Task: estimate the PBEsol result for tetragonal SbAsSe in P4/nmm.
Answer: average volume per atom 22.4 Å^3/atom

Q: What does r2SCAN give for CaAuGa6 in P4/mmm (-3% biaxial strain in the (001) plane)?
A: The lattice parameter along the a axis is 4.277 Å, the cell length c is 8.390 Å, the calculated density is 7.090 g/cm^3, the average nearest-neighbor distance ⟨dNN⟩ is 2.640 Å, the distance from calcium to the closest atom in its first coordination shell is 3.264 Å and the distance from calcium to the furthest atom in its first coordination sphere is 3.420 Å.

Task: estimate the PBEsol result for Mn2AlB2 MAB phase in Cmmm (-1% uniaxial strain parallel to [001]).
Answer: calculated energy gap 0.00 eV
Experimentally, unstrained Mn2AlB2 (Cmmm) has a band gap of 0 eV (metallic, no gap).

Q: What does PBEsol+SOC give for tetragonal UMn2Ge2 in I4/mmm (remark: doubtful: the run may have ended in a false, metastable or unconverged electronic or spin state)?
A: The magnetic moment per atom is 1.03 μB/atom.
In experiments on it, the net moment is 1.2 μB/atom (roughly, at a low temperature, by pulsed-field magnetisation, on a single crystal).

Task: estimate the HSE06 result for tetragonal Hf3NbFe4 in P4/mmm.
Answer: calculated energy gap 0.00 eV

Task: estimate the PBEsol result for rhombohedral TiW3S6Se2 in R-3m (remark: doubtful: two programs disagree under PBEsol).
Answer: spectral reflectance at 589 nm 30.87 %, k (589 nm) 1.585 and k (193 nm) 1.869

Task: estimate the revTPSS result for TaGe in P63/mmc.
Answer: D(E) averaged from about 0.2 eV below to about 0.2 eV above EF 0.491 states/eV per atom and Fermi velocity averaged over the Fermi surface 5.722 10⁵ m/s

Q: What does vdW-DF2 give for tetragonal Mg2GdAg in I4/mmm (P = 1.5 GPa)?
A: The magnetic moment per atom is 0.00 μB/atom.